Computed values

Q: What does DFT (PBEsol) give for Hg substituting for Al (site 3 of 5) in ScAl7N8 (space group Cm) (7.14% Hg)?
A: The cell parameter a is 10.16 angstrom, the length of lattice vector b is 6.379 angstrom, the lattice parameter c is 5.549 angstrom, the mean dopant-site bond length (CN = 4) is 2.221 angstrom and the change in average atomic volume is 3.190 %.

Task: estimate the PW91 result for the orthorhombic Ni3GeSi2 (001) surface (space group Pmmn, No. 59) (14.3 Å film).
Answer: workfunction 4.2 eV

Q: What does DFT (PBE) give for the α-quartz silica (0001) surface (9.1 Å film)?
A: The valence band maximum below the vacuum level is 8.4 eV.
Experiment gives SiO2 (amorphous) an ionisation energy of 9.4 eV.

Task: estimate the revPBE result for the (11-20) surface of Li2TaNbO6 (space group R-3) (5.2 Å film) (remark: doubtful: the cells may differ in a second way, such as a distortion that only some of them made, so their differences needn't come from the stated change).
Answer: valence band maximum below the vacuum level 6.4 eV

Q: What does DFT (PBE) give for In at the Si position (InSi) in tetragonal GeSiO4 (space group I-4, No. 82) (under +2.25% of biaxial strain in the (001) plane, 1 in 4) (remark: doubtful)?
A: The change in average atomic volume is 4.665 %.

Q: What does DFT-LDA give for a nanosheet of tetragonal gold(I) bromide (AuBr) (space group P42/ncm, No. 138) (2 layers)?
A: The calculated minimum direct energy gap is 1.565 eV.

Q: What does PBE+D3(BJ) give for the tetragonal LaCuSbO (101) surface (space group P4/nmm, No. 129) (7.6 Å film)?
A: The electronic density of states near the Fermi level (within about 0.2 eV) is 0.354 states/eV per atom.

Task: estimate the r²SCAN+D3(BJ) result for In at the Al position (InAl) (next to 9 Al and 5 Ru) in tetragonal Ru-Al compound Ru2Al3 (space group I4/mmm, No. 139) (1 in 27).
Answer: electronic density of states near the Fermi level (within about 0.4 eV) 0.282 states/eV per atom

Q: What does DFT-LDA give for the wurtzite aluminum phosphide (11-20) surface (space group P63mc, No. 186) (5.8 Å film)?
A: The valence band maximum below the vacuum level is 5.7 eV.

Task: estimate the AM05 result for the monoclinic hafnium tin sulfide HfSnS4 (010) surface (space group Pc, No. 7) (6.3 Å film).
Answer: valence band maximum below the vacuum level 6.0 eV

Q: What does DFT (PBE) give for Ti substituting for Mo (site 1 of 2) in MoN (space group P63/mmc) (1 in 16)?
A: The substitution energy E_sub is -3.0 eV.

Task: estimate the HSE06@PBE result for P at the O position (PO) (site 1 of 2) in rhombohedral yttrium indium oxide (YInO3) (space group R32, No. 155) (1 in 18).
Answer: calculated HOMO-LUMO gap 1.043 eV, net spin magnetisation per cell 0.996 μB and maximum atom-resolved spin moment 0.273 μB

Q: What does DFT-LDA give for a nanosheet of 3R-MoSSe (1 layer) (remark: doubtful: it includes the strain energy of another functional's geometry)?
A: The heat of formation is -0.9 eV atom⁻¹.

Task: estimate the CHGNet 0.3.0 (machine-learned potential) result for trigonal diiron silicide (Fe2Si) (space group P-3m1, No. 164).
Answer: mean atomic volume 11 A^3/atom

Task: estimate the DFT (PBEsol) result for the orthorhombic cesium lead bromide (010) surface (9.1 Å film).
Answer: CBM depth below vacuum 2.8 eV

Task: estimate the DFT (PBE) result for cubic CsKAgInCl6 (space group F-43m, No. 216).
Answer: calculated VBM–CBM gap 0.9 eV

Task: estimate the SevenNet-0 (machine-learned potential) result for orthorhombic Pt2GeSi (space group Pmn21, No. 31).
Answer: G_VRH 17.87 GPa and isotropic Young's modulus in the Voigt–Reuss–Hill (VRH) scheme 51.37 GPa

Q: What does DFT (PBEsol) give for the monoclinic indium gallium aluminum phosphide In2GaAl2P5 (010) surface (space group Cm, No. 8) (4.0 Å film) (remark: doubtful: it includes the strain energy of another functional's geometry)?
A: The specific surface energy is 0.7 J m-2.

Q: What does MACE-MPA-0 (machine-learned potential) give for a neutral Si vacancy (VSi) (site 7 of 8) in monoclinic GeSi4 (space group Cm, No. 8) (30-atom cell, Si-rich)?
A: The formation energy E_f is 2.6 eV.

Q: What does PET-MAD-S 1.6 (machine-learned potential) give for Al2Cu (space group Immm)?
A: The mean atomic volume is 14 A^3/atom.
As measured, Al2Cu (I4/mcm) has a volume of 14.96 Å³/atom (diffraction).

Task: estimate the DFT (PBE) result for the hexagonal tantalum niobium carbide TaNbC2 (11-20) surface (space group P-6m2, No. 187) (4.6 Å film).
Answer: electronic density of states near the Fermi level (within about 0.2 eV) 0.606 states/eV per atom

Q: What does DFT (PBEsol) give for rhombohedral As2FeAlO6 (space group R3m, No. 160)?
A: The cell parameter a is 5.421 angstrom and the lattice parameter c is 14.25 angstrom.

Q: What does HSE06 hybrid DFT give for Sb at the W position (SbW) in hexagonal WMoS2Se2 (space group P-6m2, No. 187) (1 in 4) (remark: doubtful)?
A: The net spin magnetisation per cell is 0.500 μB and the maximum atom-resolved spin moment is 0.109 μB.

Q: What does DFT (PBEsol) give for the trigonal titanium molybdenum nitride TiMoN2 (10-10) surface (space group P-3m1, No. 164) (7.4 Å film)?
A: The specific surface energy is 2.3 J m-2.

Q: What does PW91 give for the monoclinic Pb5Se3Te2 (100) surface (space group C2/m, No. 12) (6.5 Å film)?
A: The valence band maximum below the vacuum level is 4.6 eV.

Task: estimate the DFT (PBEsol) result for tetragonal barium strontium zirconium oxide BaSrZr2O6 (space group I-42m, No. 121).
Answer: calculated widest gap in the density of states around EF 3.542 eV and calculated HOMO-LUMO gap 3.542 eV

Task: estimate the PET-OMat-S+D3(BJ) (machine-learned potential) result for trigonal Hf2SSe3 (space group P-3m1, No. 164).
Answer: bulk modulus B0 38 GPa

Q: What does optB88-vdW give for the hexagonal Mo-Sn compound MoSn2 (0001) surface (space group P6222, No. 180) (12.3 Å film) (remark: doubtful: it includes the strain energy of another functional's geometry)?
A: The specific surface energy is 1.2 J m-2.

Task: estimate the DFT-LDA result for the trigonal Hg2ZnS2Se (11-20) surface (space group P3m1, No. 156) (6.2 Å film).
Answer: CBM depth below vacuum 4.8 eV

Task: estimate the DFT (PBEsol) result for Hf at the Ti position (HfTi) (site 2 of 3) in orthorhombic tantalum titanium silicide TaTi3Si4 (space group Pmmm, No. 47) (8.33% Hf).
Answer: cell parameter a 3.586 angstrom, length of lattice vector b 4.330 angstrom, lattice parameter c 7.551 angstrom, mean dopant-site bond length (CN = 12) 2.811 angstrom and change in average atomic volume 1.176 %

Task: estimate the r2SCAN meta-GGA result for monoclinic InGaScAlO6 (space group Cm, No. 8).
Answer: calculated VBM–CBM gap 3.2 eV

Task: estimate the r2SCAN meta-GGA result for monoclinic manganese oxide Mn5O8 (space group C2/m, No. 12).
Answer: maximum atom-resolved spin moment 3.778 μB
Experiment gives it an ordered moment of 3.8 μB (for Mn, 9 K, neutron powder diffraction).